DFT results

According to DFT-PBEsol, B11 ZrAg has a ΔHf of -0.16 eV per atom.

According to DFT-PBE, Al2 Ca1 La1 O6 [No. 225] has a density ρ of 5.037 g/cm^3, an average nearest-neighbor distance of 2.049 Å, a unit-cell parameter a of 7.570 Å and an average distance from the Al site to its 6 nearest neighbors of 1.893 Å.

According to DFT-PBEsol, CdHgPBr [Pmm2] has a maximum first-shell bond length around cadmium of 2.784 Å.

At the DFT (LDA) level, a two-dimensional (2D) nanosheet of Cl3 Ti1 shows an E_vac − EF of 5.26 eV.

According to DFT (LDA), a two-dimensional (2D) nanosheet of Bi1 In1 S3 has an E_vac − E_CBM of 6.20 eV.

According to DFT (LDA), C4 Fe3 Ru1 [No. 146] (remark: doubtful: the gap is so narrow that the bands may be inverted) has a me* of 1.26 m0.

At the DFT-PBEsol level, Tl2FeGeTe4 [I-42m] shows a maximum local spin moment of 3.078 μ_B.

At the DFT-PBEsol level, ordered Ge0.5Si0.5O2 [No. 14] shows a hole eff. mass (directional harmonic avg.) of 1.249 m0.

According to DFT-PBEsol, α-PbO2-type GeO2 has a minimum optical phonon frequency ω_min at the Γ point (imaginary modes negative) of 188.2 cm-1, a mean high-frequency relative permittivity of 4.527 and a direction-averaged n(0) of 2.128. In experiments on GeO2 (P42/mnm), the electronic permittivity is 4.4 (along c). In experiments on GeO2 (quartz, P3121), the refractive index is 1.735.

At the DFT-PBEsol level, F4 Hg1 Sc1 [No. 166] shows a ΔHf of -2.83 eV per atom.

According to HSE06@PBE, a two-dimensional (2D) nanosheet of Al1 Cd1 In1 S4 has a calculated Eg of 1.92 eV.

At the SevenNet-0 (machine-learned potential) level, Hf3 O8 Sn1 [No. 115] shows a V/N of 11.5 Å³/atom.